Calculated properties

- Heusler GdAu2Cd: r2SCAN bulk modulus 95 GPa
- EuOs2 in #227: r2SCAN bulk modulus 192 GPa
- LuIrGa in Pnma, no spin: r2SCAN bulk modulus 142 GPa
- Co2VAl in #225: r2SCAN bulk modulus 206 GPa
- YRhIn in Pnma: r2SCAN bulk modulus 106 GPa
- Ti3B2O in #65: PBE bulk modulus 214 GPa
- La2PI2 in P-3m1: r2SCAN+rVV10 bulk modulus 28 GPa
- MgPO3F in #148: r2SCAN+rVV10 bulk modulus 46 GPa
- Ti2VB6 in #191: r2SCAN bulk modulus 271 GPa
- LaSbTe in #129: r2SCAN bulk modulus 57 GPa
- La2ThI2Br5 in #139: r2SCAN+U bulk modulus 42 GPa
- TiPO3F3 in #29: r2SCAN+rVV10 bulk modulus 20 GPa
- GdU2O6 in Imm2: r2SCAN+U bulk modulus 197 GPa
- Sc2Hf2Ru7As6 in #69: r2SCAN bulk modulus 196 GPa
- BaYAgTe3 in Cmcm: r2SCAN+rVV10 bulk modulus 41 GPa
- CaMnTc2O6 in R3: r2SCAN bulk modulus 192 GPa
- claudetite (As2O3) in P21/c: r2SCAN+rVV10 bulk modulus 22 GPa; vs experiment: bulk modulus 15.4 GPa (fitted together with its high-pressure forms, by compression)
- TaV3Re4 in #229: r2SCAN bulk modulus 300 GPa
- GdLuSc2Al4 in #47: r2SCAN bulk modulus 73 GPa
- VPtSi in #62: r2SCAN bulk modulus 183 GPa
- cotunnite-type SnCl2 in Pnma: r2SCAN+rVV10 bulk modulus 21 GPa; vs experiment: bulk modulus 31 GPa
- Gd2InGe2 in #127: r2SCAN bulk modulus 69 GPa
- MnCoAs in #189: r2SCAN+rVV10 bulk modulus 137 GPa
- Eu2Ir9B6 in #191: r2SCAN bulk modulus 242 GPa